compound, symmetry, system, method, result, expt.
rhombohedral AlBNAs, R3m, "(0001) biaxial strain, ε∥ = -2.25%, ε⊥ = 0", GGA-PBEsol, lowest Γ-point phonon frequency excluding acoustic modes (imaginary reported as negative) 150.4 cm^-1, -
Pb2ZrTiO6, P4mm, -, GGA-PBE, "lowest Γ-point phonon frequency excluding acoustic modes (imaginary reported as negative) 46.30 cm^-1; relative permittivity εr (electronic contribution, averaged over directions) 6.171; static refractive index n(0) averaged over directions 2.484; birefringence n∥ − n⊥ relative to the optic axis -0.086", "PbZr0.5Ti0.5O3 (alloy, P4mm): refractive index 2.54 (film, ellipsometry at 633 nm); PbZr0.5Ti0.5O3 (perovskite, P4mm): electronic permittivity 5.64 (film, spectroscopic ellipsometry)"